DFT results

According to r2SCAN, tetragonal TiMoGe2 [No. 99] has a calculated band gap E_g of 0.00 eV.

According to HSE06@PBE, tetragonal platinous sulfide (PtS) [No. 131] has a calculated lowest direct bandgap of 1.572 eV. In experiments on it, the optical gap is 0.8 eV (300 K, direct).

At the LAK level, trigonal InBPSb [No. 156] shows a CBM effective mass of 0.28 m_e.

According to PBEsol, Heusler LiIrGa2 (at p = 9 GPa) has a C44 of 104.4 GPa and a Poisson's ratio ν_H in the Hill approximation of 0.379.

At the PBE level, γ-TiCu [No. 129] (at p = 1.5 GPa) shows a V/N of 14.3 Å3/atom. As measured, TiCu (P4/nmm) at ambient pressure has a volume of 14.22 Å³/atom (diffraction).

According to PBEsol, SnIn2 [Fm-3m] has a K_0 of 40 GPa.

According to PBEsol, cubic MgAg2In [No. 225] has a C44 of 56.44 GPa and a Poisson's ratio ν_H in the Hill approximation of 0.365.

At the PBEsol level, rhombohedral magnesium germanium nitride (MgGeN2) [No. 160] shows an arithmetic mean of the Voigt and Reuss shear moduli of 69.64 GPa, an E_Hill of 178.8 GPa, a C11 of 260.0 GPa, a C12 of 93.06 GPa and a C13 of 58.87 GPa.

According to PBE, cubic Be2Ge [No. 225] has a V/N of 13.0 Å3/atom.

At the LDA level, tetragonal GePbC2 [No. 115] shows a m_h* (harmonic average over directions) of 0.284 m_e, an arithmetic mean of the Voigt and Reuss shear moduli of 114.1 GPa, an E_Hill of 274.1 GPa, a C11 of 330.2 GPa and a C12 of 30.54 GPa.

At the r2SCAN level, alpha-titanium (+1.6% (0001) biaxial strain, out-of-plane dimension fixed) shows an ab-plane ρ × λ of 12.87 10⁻¹⁶ Ω m², an out-of-plane (c-axis) ρλ product of 11.04 10⁻¹⁶ Ω m², an energy relative to the unstrained structure of 7.506 meV per atom and a direction-averaged in-plane stress σ_ip (positive for tension) of 4.182 GPa.

According to PBEsol, AuCu3-type ScIn3 [No. 221] has a V/N of 22.1 Å3/atom. In the lab, ScIn3 (Pm-3m) shows a volume of 22.18 Å³/atom (diffraction).